ScAlN2 (C2/m, No. 12) by LDA -> computed E_g (direct) 1.155 eV
Cd2Hg2S2TeSe (Pm, No. 6), +0.8% axial strain in the [001] direction by PBE -> strain energy E_s 0.213 meV atom⁻¹, σ_uniaxial (tensile > 0) 0.329 GPa
Si7Ge (P-43m, No. 215) by PBE -> Hill-averaged shear modulus G_H 60.68 GPa, Young's modulus E in the Hill approximation 147.1 GPa, elastic stiffness constant C11 147.2 GPa, elastic stiffness constant C12 54.12 GPa, elastic stiffness constant C44 72.48 GPa
L12 AuCu3 (Pm-3m, No. 221), (001) in-plane biaxial strain of -1.6% by r2SCAN -> cell volume per atom 12.9 Å³/atom; vs observed: unstrained AuCu3 (Pm-3m): volume 13.08 Å³/atom (diffraction)
h-BN (P63/mmc, No. 194), -2.4% axial strain in the [11-20] direction by GFN1-xTB (tight binding) (remark: doubtful) -> hole eff. mass (directional harmonic avg.) 1.234 m_e
MgZn4SeTe4 (Imm2, No. 44), -2.4% axial strain in the [001] direction by PBE -> a 4.393 Å, b-axis lattice constant 4.395 Å, c-axis lattice parameter 30.06 Å, mass density 5.008 g/cc, average nearest-neighbour interatomic distance 2.641 Å, shortest Mg nearest-neighbour distance 2.772 Å
LiBiSn2O6 (R3, No. 146), under 2 GPa by PBE -> electron band mass 0.98 m_e
LaFeGe3 (I4mm, No. 107) by PBEsol -> density of electronic states g(E) within roughly 0.2 eV on either side of the Fermi level 0.493 states/eV per atom, direction-averaged ω_p 3.165 eV, Drude plasma frequency for light polarized in the basal plane 2.718 eV, Drude plasma energy ħω_p along the c axis 3.909 eV, ρ_0λ averaged over transport directions 19.57 10⁻¹⁶ Ω m², ρλ perpendicular to the c-axis 25.17 10⁻¹⁶ Ω m²